Simulation summary

1. ThOS in P4/nmm: r²SCAN lattice constant a 3.977 Å, lattice constant c 6.773 Å, density 8.684 g/cm³, mean distance to the nearest neighbour 2.596 Å, mean distance from S to its 13 nearest neighbours 3.169 Å [experiment: a = 3.963, c = 6.746 Å (PbFCl type), density = 8.78 g/cm³ (PbFCl type, X-ray density)]
2. Ti2CO in R-3m, N substituting for C, 1 in 7: PBEsol lattice constant a 3.000 Å, lattice constant c 14.99 Å, mean distance from the doped site to its 6 nearest neighbours 2.072 Å, change in volume per atom -0.458 %
3. wurtzite indium(III) phosphide in P6_3mc, #186, Ge substitutional on P (Ge_{P}), 12.5% Ge doping: PBE lattice constant a 4.208 Å, lattice constant c 7.006 Å, mean distance from the doped site to its 4 nearest neighbours 2.634 Å, change in volume per atom 1.623 %
4. rock-salt titanium monocarbide in Fm-3m, #225, P substitutional on C (P_{C}), 1/16 substitution: PBEsol lattice constant a 4.343 Å, mean distance from the doped site to its 6 nearest neighbours 2.293 Å, change in volume per atom 3.087 %
5. Li4CaCdGe2 in R-3m: PBE lattice constant a 4.615 Å, lattice constant c 23.29 Å
6. ScZnInO4 in R3m, #160, Sn substitutional on Sc (Sn_{Sc}), 1/4 substitution: PBE lattice constant a 3.474 Å, lattice constant c 26.80 Å, mean distance from the doped site to its 5 nearest neighbours 2.061 Å, change in volume per atom 1.882 %
7. coesite (silicon dioxide) in C2/c, #15: PBE lattice constant a 7.263 Å, lattice constant b 12.54 Å, lattice constant c 7.248 Å, β of the conventional cell 120.0 ° [experiment: a = 8.711, b = 4.864, c = 10.714 Å (moganite, monoclinic I2/a, 100 K, synchrotron X-ray powder diffraction, on the paper's own axes)]
8. Mg4ZnO5 in C2/m, #12, Al substitutional on Mg (Al_{Mg}) (site 1 of 2), 1/12 substitution: r²SCAN lattice constant a 9.955 Å, lattice constant b 2.988 Å, lattice constant c 7.334 Å, mean distance from the doped site to its 6 nearest neighbours 1.969 Å, change in volume per atom 1.425 %